compound	symmetry	case	lab value	method	remark	result
NbSnS₄	P3m1	Cr_Nb, substituted fraction x = 1/4	-	PET-OMat-S (machine-learned potential)	doubtful: it includes the strain energy of another functional's geometry	ΔE_sub 1.09 eV
AlGaNAs	P3m1	v_N× (next to 1 Al and 3 Ga), supercell of 32 atoms	-	PBE	-	density of states within about 0.4 eV of the Fermi energy 0.135 states/eV per atom
In₃P₂As	P3m1	Si_P (site 2 of 2), substituted fraction x = 1/8	-	HSE06	doubtful	cell spin magnetic moment 0.000 μB; highest spin moment of any atom 0.000 μB
Sn₃Y	Pm3̄m	-	-	PBE	doubtful	density of states within about 0.2 eV of the Fermi energy 0.470 states/eV per atom
niobium disilicide	P3₂12	v_Nb×, niobium-rich, 27 atoms/cell	-	PBEsol	-	formation energy E_f 4.12 eV
MoTiTe₂Se₂	-	2D sheet	-	HSE06	-	theoretical Eg 0.39 eV
argutite (germanium oxide)	-	P_O, substituted fraction x = 1/16	-	PBEsol	-	unit cell dimension a 4.564 Å; cell length c 2.936 Å; avg. dopant–NN distance (3 neighbors) 2.185 Å; change in cell volume per atom 7.928 %
ordered InAs₀.₅Sb₀.₅(112̄0) slab	P3m1	d_slab = 9.1 Å	InAs0.5Sb0.5 (alloy, zinc blende, F-43m): band gap = 0.11 eV (film, 5 K, magneto-infrared transmission)	LDA	-	theoretical Eg 0.79 eV